Simulation summary

Crystal & Space group & System & experiment & Theory & Remark & Result \\
\hline
Hf1 Se6 Ti1 Zr1 & - & two-dimensional crystal, both in-plane lattice constants changed by +2.4% & - & PBEsol & - & E$_{strained}$ − E$_{unstrained}$ 10.97 meV per atom; avg. in-plane σ$_{2D}$ (tension > 0) 1.862 N/m \\
C5 Ta2 Zr3 & P-6m2, #187 & - & - & PBE & - & mean density of states in a window of roughly ±0.2 eV centred on E$_{F}$ 0.533 states/eV per atom \\
Mg1 O6 Zn5 & R3, #146 & - & - & MACE-MPA-0 (machine-learned potential) & - & polycrystalline shear modulus in the Voigt-Reuss-Hill approximation 40.75 GPa; Hill Young's modulus E$_{H}$ 110.6 GPa; C11 188.7 GPa; C12 109.0 GPa; C13 92.30 GPa; C33 194.8 GPa \\
ordered Zr$_{0.5}$Ti$_{0.5}$O$_{2}$ & Pmn2$_{1}$, #31 & - & - & SevenNet-l3i5 (machine-learned potential) & - & atomic volume 12.0 Å^3/atom \\
O1-NiO2 & P-3m1 & - & - & LDA & doubtful & mean clamped-ion dielectric constant 13.56 \\
B1 Sc1 Zn3 & Pm-3m, #221 & - & - & SCAN & - & atomic volume 14.4 Å^3/atom \\
Al1 Ga1 O3 & R32, #155 & - & Al1 Ga1 O3 (alloy, R-3c): band gap 6.45 eV (film, XPS energy-loss onset) & GW (G0W0@PBE) & - & calculated direct gap E$_{g}$,dir 6.040 eV \\
Li1 N1 O3 & R-3c, #167 & [11-20] axis strained uniaxially by +0.5% & - & PET-MAD-S 1.6 (machine-learned potential) & - & atomic volume 9.5 Å^3/atom \\
B2 N1 P1 & P-4m2, #115 & lattice parameters set to B$_{2}$AsN values & - & HSE03 & - & calculated bandgap 1.25 eV \\
ordered Ge$_{0.125}$Si$_{0.875}$C & P3m1, #156 & [0001] axis strained uniaxially by +1% & - & r2SCAN+rVV10 & - & hole effective mass m$_{h}$* harmonically averaged over directions 0.585 m₀; E$_{strained}$ − E$_{unstrained}$ 1.767 meV per atom; applied uniaxial stress (σ > 0 for tension) 5.476 GPa \\
N2 Si1 Zn1 & P3m1, #156 & - & - & PBE & - & compression modulus 166 GPa \\
Al1 Ga2 N3 & P-3m1, #164 & lattice parameters set to Sc$_{2}$AlN$_{3}$ values & - & PBE & - & polycrystalline shear modulus in the Voigt-Reuss-Hill approximation 68.35 GPa; Hill Young's modulus E$_{H}$ 173.0 GPa; C11 320.4 GPa; C12 48.06 GPa; C13 -2.72 GPa \\
lonsdaleite Ge & - & P = 4.5 GPa & - & optB88-vdW & - & lowest q = 0 optical phonon frequency ν$_{opt}$ (minus sign if imaginary) 43.20 cm-1 \\
TiO2 & Fd-3m & - & TiO2 (rutile, P42/mnm): bulk modulus 215 GPa & PET-OMat-S+D3(BJ) (machine-learned potential) & - & compression modulus 92 GPa \\
C1 Ge4 Pb1 Si4 & R3m, #160 & - & - & LDA & - & atomic volume 20.2 Å^3/atom \\
ordered AgI$_{0.5}$Br$_{0.5}$ & P4/nmm, #129 & - & - & PBE+D3 & - & E$_{f}$ -0.48 eV/atom \\
La2ScAlO6 & P4/mmm & at 5 GPa & - & PET-OMat-S (machine-learned potential) & - & atomic volume 12.0 Å^3/atom \\
ordered ZnS$_{0.8}$Se$_{0.2}$ & Imm2, #44 & - & - & SevenNet-0+D3(BJ) (machine-learned potential) & without LO-TO splitting & top zone-centre optical mode 297 cm-1 \\
14H-SiC & - & +3% (0001) biaxial strain, out-of-plane dimension fixed & - & PBE & - & average nearest-neighbor distance ⟨d$_{NN}$⟩ 1.914 angstrom; shortest center-to-vertex distance in the C coordination polyhedron 1.912 angstrom; maximum first-shell bond length around carbon 1.947 angstrom \\
Ge4 Hf2 Nb1 Ta1 & Pmmm, #47 & -1.2% biaxial strain parallel to (001) & - & PBE+D3(BJ) & - & atomic volume 17.1 Å^3/atom \\
BaSO4 & F-43m & - & BaSO4 (Pnma): volume 14.45 Å³/atom (diffraction) & PBE & - & atomic volume 17.1 Å^3/atom \\
Au6 Cu2 Pd1 Sn3 & P-3m1, #164 & P = 6 GPa & - & PBEsol & - & mean density of states in a window of roughly ±0.4 eV centred on E$_{F}$ 0.276 states/eV per atom \\
ordered Cd$_{0.2}$Mg$_{0.8}$S & R3m, #160 & - & - & PBEsol & - & atomic volume 23.0 Å^3/atom \\
Hf1 Se4 Ta1 & - & two-dimensional crystal, +2% in-plane uniaxial strain perpendicular to the shortest lattice vector, other dimensions fixed & - & PBEsol & - & WF 4.93 eV \\
Ir2Ni6GeSi7 & Pm & -1% biaxial strain in the (001) plane & - & PBEsol & - & atomic volume 12.5 Å^3/atom \\
Cs1 Li1 O6 Ta2 & Fm-3m, #225 & - & - & PBEsol & - & E$_{f}$ -2.54 eV/atom \\
ordered W$_{0.5}$Mo$_{0.5}$C & Pmm2, #25 & [010] axis strained uniaxially by +0.8% & - & PBE & - & atomic volume 10.5 Å^3/atom \\
Cl3 Cs1 Sr1 & Cm, #8 & - & - & HSE06@PBE & - & calculated direct gap E$_{g}$,dir 6.594 eV \\
O4 Te3 & Pmmm, #47 & P = 8 GPa & - & PBEsol+D3(BJ) & - & calculated bandgap 0.17 eV \\
Li2 Nb1 O6 Ta1 & R3, #146 & P = 5 GPa & - & rev-vdW-DF2 & - & hole effective mass m$_{h}$* harmonically averaged over directions 1.730 m₀ \\
RuPtNi2Si4 & Pm & - & - & SevenNet-l3i5 (machine-learned potential) & - & compression modulus 180 GPa \\
alpha-Al$_{2}$O$_{3}$ & - & - & volume 8.47 Å³/atom (diffraction) & LDA & - & atomic volume 8.3 Å^3/atom \\